Calculated properties

LDA predicts that monoclinic Y4AlSiNO8 (No. 14) has a calculated band gap of 3.7 eV. As measured, it has a band gap of 4.56 eV (powder, 295 K, diffuse reflectance).
r2SCAN predicts that enstatite (magnesium metasilicate) has a calculated band gap of 5.7 eV. In the lab, it shows a band gap of 8.8 eV (enstatite, 300 K, normal-incidence specular reflectance).
WC predicts that monoclinic LaAlTa2O8 (No. 3) has a calculated band gap of 3.6 eV.
LDA gives brookite titania (No. 61) a calculated band gap of 2.1 eV. Experiment gives it a band gap of 3.0 eV (brookite).